Simulation summary

crystal, symmetry, system, functional, result, experiment
YScAl2N4, P4mm, -, r2SCAN+D3(BJ)-ATM, calculated energy gap 0.60 eV, -
Ta4Mo, R-3m, +2.25% uniaxial strain along [11-20], PBEsol, lowest ω_opt(Γ) (< 0 if imaginary) 122.7 1/cm, -
KC, Immm, -, PBEsol, mean atomic volume 25.6 Å3/atom, KC (C2/m): volume = 32.07 Å³/atom (diffraction)
triclinic Ga1 Sc1 Se3 Te1 Zn1, P1, -, PBEsol+U, calculated Eg (direct) 1.827 eV, -